DFT results

With PBEsol, we obtain for NbFeCo₃Cu₃ (P4̄m2, no. 115) (-1.2% [001] uniaxial strain) a magnetic moment of 0.56 μB/atom.
With PBEsol, we obtain for ordered Sr₀.₅Ca₀.₅FeO₃ (P4/mmm, no. 123) a magnetic moment of 0.69 μB/atom.
Calculations on CrTiCN (P4/mmm, no. 123) with PBE yield a magnetic moment of 0.37 μB/atom.
With AM05, we obtain for a freestanding sheet of HfMoZr₂Te₈ a magnetic moment of 0.07 μB/atom.
With PBEsol, we obtain for Fe₂CoNi (Pmma, no. 51) a magnetic moment of 1.73 μB/atom.
Calculations on NiFe (P4/mmm, no. 123) with LDA yield a magnetic moment of 1.40 μB/atom. Experimentally, Fe0.5Ni0.5 (alloy, Fm-3m) has a saturation moment per atom of 1.65 μB (magnetisation).
Calculations on Cr5NiTe6 (P-3m1) with LDA yield a magnetic moment of 1.13 μB/atom.
Calculations on Ba2LaRuO6 (P-1) with mBJ yield a magnetic moment of 0.30 μB/atom.
Calculations on FeYAsS (P4/nmm) (spins alternating (100) planes) with PBE yield a magnetic moment of 0.00 μB/atom.
Calculations on CuVOTe (P4/nmm, no. 129) (+0.5% biaxial strain parallel to (001)) with PBEsol yield a magnetic moment of 0.52 μB/atom.
Calculations on GdPtHgCd (F4̄3m, no. 216) (+0.8% [111] uniaxial strain) with PBE yield a magnetic moment of 1.79 μB/atom.
Calculations on CdMnSe2 (P3m1) with r2SCAN (remark: not the ground state) yield a magnetic moment of 1.25 μB/atom.
With SCAN, we obtain for CdMnZnS₃ (Imm2, no. 44) a magnetic moment of 0.00 μB/atom.
With r2SCAN, we obtain for PbFe₄O₇ (C2/c, no. 15) a magnetic moment of 0.00 μB/atom.
Calculations on MnVO₄ (Cmcm, no. 63) (+3% [100] uniaxial strain) with LDA yield a magnetic moment of 0.35 μB/atom.
With optB88-vdW, we obtain for cubic perovskite SrCoO3 (Pm-3m) a magnetic moment of 0.51 μB/atom. In the lab, it shows a saturation moment per atom of 0.5 μB (cubic perovskite).